Calculated properties

- Cd1 O6 Ra2 W1 [I$\bar{4}$2m, No. 121]: r2SCANh V/N 19.2 A^3/atom
- Fe3CrO6 [C2]: r2SCAN+U V/N 11.0 A^3/atom
- Na$_{2}$CdGeO$_{4}$ [I$\bar{4}$2m]: r2SCANh V/N 14.2 A^3/atom
- ScIr$_{2}$Ga [I4/mmm]: DFT (PBE) V/N 15.3 A^3/atom
- CsFe2As2 [I4/mmm]: DFT (PBE) V/N 23.5 A^3/atom
- Ca(BrO$_{3}$)$_{2}$ [Fdd2]: DFT (r2SCAN) V/N 14.7 A^3/atom
- LiCrSiO$_{4}$ [Cmcm]: r2SCAN+U V/N 9.4 A^3/atom
- chromium(III) chloride [P6$_{3}$/mcm]: r2SCAN+rVV10 V/N 23.2 A^3/atom [measured: CrCl3 (P3212): volume 22.60 Å³/atom (diffraction)]
- Mn3F8 [C2/m]: r2SCAN+U V/N 13.1 A^3/atom
- MgH(BH$_{4}$) [P3m1]: r2SCANh V/N 8.9 A^3/atom
- Ni$_{7}$Rh$_{4}$H$_{4}$ [C2/m]: DFT (r2SCAN) V/N 9.4 A^3/atom
- Ba2CoSbO6 [P63mc]: r2SCAN+U V/N 13.7 A^3/atom
- Ra$_{3}$BaSi$_{2}$O$_{4}$ [Pmn2$_{1}$]: DFT (r2SCAN) V/N 24.1 A^3/atom
- Fe3(HPO4)2(OH)5·H2O [P1]: r2SCAN+rVV10 V/N 9.2 A^3/atom
- Na$_{3}$HfF$_{7}$ [Fmm2]: hybrid DFT (HSE06) V/N 13.9 A^3/atom
- YbCN2 [R-3m]: r2SCAN+rVV10 V/N 14.0 A^3/atom
- sodium germanate [Cmc2$_{1}$]: r2SCANh V/N 13.6 A^3/atom [measured: volume 13.83 Å³/atom (diffraction)]
- mercurous chloride [I4/mmm]: DFT (r2SCAN) V/N 28.2 A^3/atom [measured: volume 27.35 Å³/atom (diffraction)]
- scandium trihydride [Fm$\bar{3}$m]: DFT (r2SCAN) V/N 6.7 A^3/atom
- Tl$_{2}$CdHfSe$_{4}$ [I$\bar{4}$2m]: r2SCAN+rVV10 V/N 27.8 A^3/atom
- BaCoS$_{2}$ [Cmcm]: r2SCAN+rVV10 V/N 23.3 A^3/atom [measured: BaCoS2 (Cmme): volume 23.35 Å³/atom (295 K, diffraction)]
- Ta2WRuOs4B2 [P4/mbm]: DFT (PBE) V/N 13.5 A^3/atom
- CsBaAs$_{2}$P$_{5}$ [P2$_{1}$/m]: r2SCAN+rVV10 V/N 31.4 A^3/atom
- Sb2Te2S [R-3m]: r2SCAN+D4 V/N 30.2 A^3/atom